Computed values

crystal & space group & system & measured & functional & remark & result \\
\hline
PS12Sb7 & Pm & - & - & rev-vdW-DF2 & - & hole effective mass (harmonic mean over directions) 0.822 m0 \\
SbScSe(110) slab & P4/nmm & 10.7 Å film & - & LDA & doubtful & work function φ 3.87 eV \\
Co2Rh3Ru3 & R-3m & - & - & PBEsol & - & theoretical VBM–CBM gap 0.00 eV \\
Bi6Ca8Sr & R-3 & - & - & PBEsol & - & average electron effective mass 0.09 m0 \\
Au2Cu3InSn6 & P-3m1 & neutral copper-site vacancy (V_{Cu}) (next to 2 Au and 6 Sn), 36-atom cell, from the pure elements & - & r2SCAN & - & defect formation energy 0.15 eV \\
Ir2MgRhY3Zn2(010) slab & Amm2 & 18.5 Å film & - & SG4 & - & theoretical VBM–CBM gap 0.00 eV \\
CuPdPtSn & I-4m2 & silver-on-platinum substitution (Ag_{Pt}), 1 in 8 & - & optPBE-vdW & - & near-Fermi-level density of states (DOS, window half-width ≈ 0.4 eV) 0.407 states/eV per atom \\
strontium selenite (SrSeO3) & Pnma & sulfur-on-selenium substitution (S_{Se}), 1 in 8 & - & HSE06 & - & substitution energy E_sub -1.54 eV \\
Ni3Pt(010) slab & C2/m & 5.2 Å film & - & HSE06 & doubtful: the cells may be in different spin or electronic states, so their differences needn't come from the stated change & near-Fermi-level density of states (DOS, window half-width ≈ 0.2 eV) 0.307 states/eV per atom; degree of spin polarisation around EF -26.66 %; highest spin moment of any atom 1.197 μB \\
Ti6CoCu5 & C2/m & (001) surface, 6.3 Å film & - & PBEsol & - & work function φ 4.12 eV \\
GaHfTiZn(100) slab & I-4m2 & 4.1 Å film & - & HSE06 & - & work function φ 3.77 eV \\
C49 hafnium disilicide & - & gallium-on-silicon substitution (Ga_{Si}) (next to 6 Hf and 2 Si), 5% Ga & - & r2SCAN & - & lattice constant a 3.665 Å; cell length b 14.60 Å; c 3.647 Å; average nearest-neighbor distance at the 8-coordinate dopant site 2.726 Å; per-atom volume change ΔV/V0 0.511 % \\
Al4SSe5 & Cm & - & - & r2SCAN+D3(BJ) & - & hole effective mass (harmonic mean over directions) 0.726 m0; Hill shear modulus 22.08 GPa; isotropic Young's modulus in the Voigt–Reuss–Hill (VRH) scheme 55.76 GPa; alloy formation enthalpy from the Cmc21 parent compounds Al2S3 and Al2Se3 9.101 meV atom⁻¹; Poisson's ratio (Hill) 0.262 \\
HfMnSb2(10-10) slab & P-3m1 & 3.4 Å film & - & BLYP & - & work function φ 4.09 eV \\
Ni3Pt3Al2 & Fmmm & - & - & r2SCAN & doubtful: the cell and its end members may not have kept one structure & alloy formation enthalpy from the Pm-3m parent compounds Ni3Al and Pt3Al -63.21 meV atom⁻¹ \\
L12 Ir3Ta & Pm-3m & - & volume 14.67 Å³/atom (diffraction) & PBEsol & - & volume 14.7 Å3/atom \\